Calculated properties

Q: What does BLYP give for Cu₂MgSiSeTe₃ (space group Cm, no. 8)?
A: The me* is 0.11 mₑ.

Task: estimate the r2SCAN result for B20 NiSi (ε_biax = -2% in the (001) plane).
Answer: electronic DOS in a window of about ±0.2 eV centered on the Fermi energy 0.287 states/eV per atom, elastic strain energy 4.416 meV atom⁻¹ and ⟨σ∥⟩ (tension positive) -2.969 GPa

Task: estimate the DD-RSH-CAM result for SrSnO₃ (space group Imma, no. 74) (shear strain of +0.75% between the [010] and [100] directions).
Answer: computed band gap Eg 4.92 eV
In experiments on unstrained SrSnO3 (Pnma), the band gap is 3.9 eV (powder, 295 K, UV-Vis-NIR reflectance).

Task: estimate the r2SCAN result for Ga₂O₃ (space group Pbcn, no. 60) (ε_biax = +0.5% in the (010) plane).
Answer: mean atomic volume 9.4 Å³ per atom
In experiments on unstrained Ga2O3 (C2/m), the volume is 10.44 Å³/atom (273 K, diffraction).